First-principles data

Ag6PbSnGe6Si2P12 (Cm), gap: HSE06, wavelength: 365, period: 100, width: 30, height: 120
functional: r2SCAN with the gap of HSE06, with independent particles
real part of the film's complex refractive index at 365 nm: 4.02
k$_{film}$(365 nm): 2.45

CuAu3Ga3AlTe8 (P2)
functional: r2SCAN+rVV10
density: 6.96 g/cm^3
E$_{hull}$ (compound itself excluded from the hull): 44 meV per atom
cohesive energy E$_c$: 3.28 eV per atom

tetragonal ScSnTe (P4/nmm)
functional: DFT-r2SCAN
cell volume per atom: 25.3 A^3/atom

chalcopyrite zinc germanium nitride, temperature: 300, bands: hse06, carriers: holes, doping: 19
functional: strained cells' levels (r2SCAN, without spin-orbit coupling)
hole deformation potential: 1.0 eV

epsilon-gallium selenide
functional: vdW-DF3-opt2
magnetization M: 0.00 μ_B/atom

tetragonal tantalum monoboride (TaB) (I4$_1$/amd), spin-orbit: if heavy
functional: the Boltzmann equation for a metal (r2SCAN, scaled by Ziman's formula, with PBEsol's spin-orbit correction)
phonon contribution to the resistivity at 77 K from Ziman's formula with the r2SCAN functional and any spin-orbit coupling (SOC) correction: 1.51 μΩ-cm

Ta4Nb2C5 (C2/m), (131) surface
functional: DFT-r2SCAN
WF: 3.62 eV

orthorhombic HgZn$_2$Te$_3$ (Cmc2$_1$)
functional: a photodiode's simulation (drift-diffusion, with HSE06's gap and AMSET on r2SCAN's bands)
bandwidth (BW) as a photodiode: 16.47 GHz
η × f$_{3dB}$: 16.47 GHz
saturation photocurrent density: 1473.2 A/cm²
QE at 670 nm: 100 %

Ba2CuMoO6 (I4/mmm)
functional: r2SCAN+U
bulk modulus K: 130 GPa

monoclinic Sr$_3$MnV$_2$O$_8$ (P2$_1$)
functional: r2SCAN+U
cell volume per atom: 12.7 A^3/atom

orthorhombic CaInGaO$_4$ (Pnma)
functional: DFT-r2SCAN
shear modulus of elasticity: 82 GPa
Young's modulus: 211 GPa

monoclinic Si$_7$P$_8$ (C2/m), temperature: 300
functional: DFT-HSE06
lattice thermal conductivity along the most conductive direction at 300 K from the Boltzmann transport equation with HSE06: 62.57 W m⁻¹ K⁻¹
mean lattice contribution to the thermal conductivity at 300 K with all elements monoisotopic (Boltzmann equation, HSE06): 30.85 W m⁻¹ K⁻¹
4ph share of the total scattering rate of heat-carrying phonons at 300 K (HSE06 phonon BTE): 9.0 %
phonon mean-free-path at a normalised accumulated thermal conductivity of 0.5 at 300 K (Peierls–Boltzmann equation, HSE06): 154.8 nm
lattice thermal conductivity κ$_a$ at 300 K (Boltzmann transport, HSE06 hybrid functional): 2.44 W m⁻¹ K⁻¹
κ$_L$ along b at 300 K (BTE, HSE06): 62.57 W m⁻¹ K⁻¹

ZrWO4 (I41/amd)
functional: r2SCAN+U
bulk modulus K: 279 GPa

orthorhombic Cu$_2$CdSiTe$_2$Se$_2$ (Fmm2)
functional: DFT-HSE06
calculated minimum direct energy gap: 1.18 eV

CuPtO2 (Pmna), (101) surface
functional: r2SCAN+rVV10
specific surface energy: 1.80 J/m2

tetragonal Cs$_4$VSe$_4$ (P4$_2$/nmc), temperature: 300
functional: DFT-r2SCAN
remark: without scattering by spins
largest principal value of the r2SCAN BTE lattice thermal conductivity tensor at 300 K: 0.37 W m⁻¹ K⁻¹
direction-averaged phonon thermal conductivity of the isotopically pure crystal at 300 K from the Boltzmann transport equation with r2SCAN: 0.37 W m⁻¹ K⁻¹
phononic thermal conductivity κ$_{ph}$ parallel to the crystallographic a axis at 300 K from the BTE at the r2SCAN level: 0.37 W m⁻¹ K⁻¹
b-axis lattice thermal conductivity at 300 K from the Boltzmann transport equation with r2SCAN: 0.37 W m⁻¹ K⁻¹
c-axis phonon thermal conductivity κ$_{ph}$ at T = 300 K (Boltzmann transport equation, r²SCAN meta-GGA): 0.36 W m⁻¹ K⁻¹

trigonal Re$_2$SiO$_6$ (P$\bar{3}$1m)
functional: DFT-PBEsol
cell volume per atom: 9.2 A^3/atom

triclinic Ca$_4$CrRhV$_2$O$_{12}$ (P$\bar{1}$)
functional: r2SCAN+U
magnetization M: 0.00 μ_B/atom

tetragonal CsSnBi (P$\bar{4}$m2)
functional: DFT-HSE06
calculated minimum direct energy gap: 0.78 eV
calculated band gap with SOC: 0.81 eV

cubic Sc$_2$TcNi (Fm$\bar{3}$m)
functional: r2SCAN+rVV10
density: 6.42 g/cm^3
E$_{hull}$ (compound itself excluded from the hull): 53 meV per atom
cohesive energy E$_c$: 5.30 eV per atom
DOS at E$_F$: 0.58 per eV per atom

monoclinic palladium disulfide (PdS$_2$) (P2$_1$/c)
functional: DFT-HSE06
calculated minimum direct energy gap: 1.79 eV

Cu2V2O7 (P-1)
functional: r2SCAN+U
cell volume per atom: 12.2 A^3/atom
experimental value: volume 12.24 Å³/atom (diffraction)

triclinic Al$_4$GeSe$_3$S (P1), temperature: 300
functional: Boltzmann equation in r2SCAN+rVV10
directionally averaged lattice thermal conductivity κ$_L$ at 300 K from the r2SCAN phonon BTE: 14.51 W m⁻¹ K⁻¹
smallest principal value of the lattice thermal conductivity tensor at 300 K from r²SCAN with van der Waals interactions: 12.9 W m⁻¹ K⁻¹
max-to-min anisotropy ratio of the phonon thermal conductivity at 300 K from r²SCAN BTE calculations: 1.22
mean relative phonon linewidth at 300 K (BTE, r2SCAN): 0.55 %
fraction of the phonon thermal conductivity carried by interband tunneling at 300 K (r2SCAN BTE): 0.43 %

rhombohedral magnesium hexafluorosilicate (MgSiF$_6$) (R$\bar{3}$)
functional: Boltzmann equation in the hybrid HSE06
wave-like tunneling fraction of κ$_L$ at 300 K from the Boltzmann transport equation with HSE06: 5.35 %
κ$_L$,max/κ$_L$,min at 300 K (HSE06, BTE): 1.16
κ$_L$ along the lowest-κ direction at 300 K (HSE06, BTE): 4.53 W m⁻¹ K⁻¹
HSE06-BTE average phonon linewidth normalized by frequency at 300 K: 1.80 %
κ$_l$,avg (HSE06, T = 300 K): 4.77 W m⁻¹ K⁻¹

orthorhombic CdInPS (Pmm2)
functional: DFT-HSE06
calculated minimum direct energy gap: 1.16 eV

InTa2AsSe2 (P-6m2), (0001) surface
functional: r2SCAN+rVV10
specific surface energy: 0.39 J/m2

cubic Ba$_3$Sn$_2$O$_5$S$_2$ (I2$_1$3)
functional: r2SCAN+rVV10
vertical energy gap from the conduction band edge to the next band up: 2.22 eV
smallest energy separation to the next band among states near the valence band maximum: 0.00 eV
smallest principal effective mass of holes: 3.33 m₀
hole effective mass in the heaviest direction: 3.33 m₀
energy separation between the VBM and the opposite-spin valence band edge: 0.00 eV
splitting between the top two valence bands at the VBM: 0.04 eV

monoclinic LaZnSb$_2$ (P2$_1$/c)
functional: optB86b-vdW
density: 6.99 g/cm^3
E$_{hull}$ (compound itself excluded from the hull): 12 meV per atom
DOS at E$_F$: 0.27 per eV per atom

monoclinic Sb$_2$SiO$_5$ (C2/c)
functional: Meep, on r2SCAN+rVV10 with the gap of HSE06
wire-grid extinction ratio (ER) at λ = 193 nm: 29.1 dB
wire-grid polarizer transmittance at 193 nm: 27 %

trigonal W$_2$Tc$_5$Ge$_2$ (P3m1)
functional: DFT-PBEsol
magnetization M: 0.00 μ_B/atom

monoclinic bismuth pyrotitanate (Bi$_2$Ti$_2$O$_7$) (P2$_1$)
functional: r2SCANh
cell volume per atom: 12.7 A^3/atom

ScGa3N4 (Cm)
functional: DFT-r2SCAN
remark: without LO-TO splitting
maximum zone-center phonon frequency (no LO-TO splitting): 699 cm-1